Simulation summary

| compound | space group | case | method | volume [Å³/atom] | measured |
|---|---|---|---|---|---|
| face-centered cubic Ag | - | - | r2SCAN | 17.3 | volume = 16.87 Å³/atom (diffraction) |
| marcasite FeS2 | Pnnm | - | PET-MAD-S 1.6 (machine-learned potential) | 13.5 | volume = 13.61 Å³/atom (diffraction) |
| CoNiSi2 | Pmc21 | -0.8% biaxial strain in the (001) plane | PET-OMat-S (machine-learned potential) | 11.8 | - |
| β-Y2Si2O7 | C2/m | - | r2SCAN | 13.0 | volume = 12.91 Å³/atom (100 K, diffraction) |
| WMoAl10 | P312 | -1% biaxial strain in the (10-10) plane | PBE | 15.2 | - |
| Hf2VPtSi4 | Pm | +2% uniaxial strain along [100] | PBEsol | 15.7 | - |
| TiO2 | Fd-3m | - | r2SCAN | 24.3 | TiO2 (P42/mnm): volume = 10.39 Å³/atom (diffraction) |
| VCoSi | Pnma | -3% biaxial strain in the (100) plane | PBE | 11.7 | unstrained VCoSi (Pnma): volume = 12.23 Å³/atom (293 K, diffraction) |